BiAlS3 in R3c, at 1 GPa | DFT (PBEsol) | mean atomic volume: 20.6 Å^3/atom
CuGdAs2 in P4/nmm, No. 129 | DFT (PBE) | mean atomic volume: 19.3 Å^3/atom
rock-salt LiBr in Fm-3m, No. 225, external pressure of 15 GPa | RPBE | mean atomic volume: 15.9 Å^3/atom [experiment: LiBr (Fm-3m) at ambient pressure: volume = 20.81 Å³/atom (diffraction)]
AlInMgO4 in R3m, No. 160 | SevenNet-0 (machine-learned potential) | mean atomic volume: 11.5 Å^3/atom
rock-salt LaSb, +1.5% isotropic strain within the (001) plane | PET-OMat-S (machine-learned potential) | mean atomic volume: 36.0 Å^3/atom [experiment: unstrained LaSb (Fm-3m): volume = 33.93 Å³/atom (diffraction)]
Pd | revPBE | mean atomic volume: 15.5 Å^3/atom [experiment: volume = 14.71 Å³/atom (diffraction)]
lonsdaleite (C) in P63/mmc, +0.8% biaxial strain in the (0001) plane | DFT (PBE) | mean atomic volume: 5.8 Å^3/atom [experiment: unstrained C (P63/mmc): volume = 5.66 Å³/atom (diffraction)]
InScO3 in P63/mmc, No. 194 | DFT (PBEsol) | mean atomic volume: 12.9 Å^3/atom